Calculated properties

| Formula | Space group | Case | Method | Remark | Result | experiment |
|---|---|---|---|---|---|---|
| TiMn<sub>2</sub>In | P4/mmm | - | WC | doubtful | net moment 0.76 μB per atom | - |
| PtSi2 | Pnnm | on the lattice of PtGe2 | DFT-PBEsol | - | elastic Debye temperature 349.1 K | - |
| TiFeCo<sub>4</sub> | F-43m | - | DFT-PBEsol | - | energy of formation -0.15 eV per atom | - |
| AgAlGeS<sub>4</sub> | I-4 | +2% uniaxial deformation along [001], cell otherwise fixed | SCAN0 | - | computed smallest direct gap 4.259 eV; median energy of the optical transitions 7.840 eV | - |
| Ag2Sb2MnS6 | C2/m | - | DFT-PBEsol | - | lowest optical phonon at the zone centre (negative if imaginary) 35.50 cm⁻¹ | - |
| Li<sub>2</sub>BeSiTe<sub>4</sub> | Ama2 | - | BEEF-vdW | doubtful: it includes the strain energy of another functional's geometry | energy relative to the I-4 order 129.1 meV/atom | - |
| Ag3Zn6Ga2BO12 | I222 | - | DFT-HSE06 | - | computed band gap 1.68 eV | - |
| SrAg2Sn2 | P4/nmm | - | DFT-PBEsol | - | bulk modulus 61 GPa | - |
| CsMg<sub>2</sub>Pb<sub>2</sub>As<sub>3</sub> | Pmmm | lattice parameters set to CsMg<sub>2</sub>Cd<sub>2</sub>As<sub>3</sub> values | DFT-HSE06 | - | computed band gap 0.00 eV | - |
| SrCd2Bi2 | P-3m1 | - | WC | - | computed band gap 0.00 eV | - |
| Na<sub>2</sub>Mo<sub>2</sub>O<sub>7</sub> | P-1 | - | DFT-HSE06 | doubtful | mean electron mass 4.44 electron masses | - |
| W<sub>2</sub>Ru<sub>5</sub>Ni | Amm2 | - | DFT-PBEsol | - | bulk modulus 330 GPa | - |
| TiMnRu2 | P4/mmm | - | MACE-MPA-0 (machine-learned potential) | - | energy of formation -0.39 eV per atom | - |
| Na2LiMnH6 | P-3m1 | - | MACE-MPA-0 (machine-learned potential) | - | volume 11.6 Å³ per atom | - |
| Ti5Al | Cmmm | - | PET-MAD-S 1.6 (machine-learned potential) | - | volume 16.9 Å³ per atom | - |
| FeIr<sub>2</sub>Co | Pmmn | - | MS-B86bl | - | net moment 0.85 μB per atom | - |
| NiTa<sub>2</sub>Cl<sub>12</sub> | P-1 | - | rVV10 | - | volume 23.7 Å³ per atom | - |
| LaFe<sub>7</sub>O<sub>12</sub> | Im-3 | - | DFT-PBEsol | - | energy of formation -1.56 eV per atom | - |
| LTO La<sub>2</sub>CuO<sub>4</sub> | - | -3% (001) biaxial strain | DFT-r2SCAN | - | volume 13.3 Å³ per atom | unstrained La2CuO4 (Cmce): volume = 13.63 Å³/atom (diffraction) |
| GaBiV<sub>2</sub>O<sub>8</sub> | P-1 | - | DFT-HSE06 | - | computed smallest direct gap 3.092 eV | - |
| Cd<sub>8</sub>GaSi | P1 | - | DFT-PBEsol | - | density 7.981 g/cm³; mean distance to the nearest neighbour 2.812 Å; lattice constant a 5.068 Å; lattice constant b 6.102 Å; lattice constant c 7.428 Å; mean distance from the Cd site to its first shell of neighbours 3.078 Å | - |
| Sc<sub>6</sub>SeTe<sub>8</sub> | P3m1 | -1% (0001) biaxial strain | DFT (LDA) | - | computed band gap 0.24 eV | - |
| chloranil (C<sub>6</sub>Cl<sub>4</sub>O<sub>2</sub>) | - | -0.75% (001) biaxial strain | HSE06+D3 | doubtful | mean electron mass 4.36 electron masses | - |
| Au<sub>3</sub>CuS<sub>2</sub> | I4<sub>1</sub>/amd | - | DFT-HSE06 | - | computed band gap 1.01 eV | - |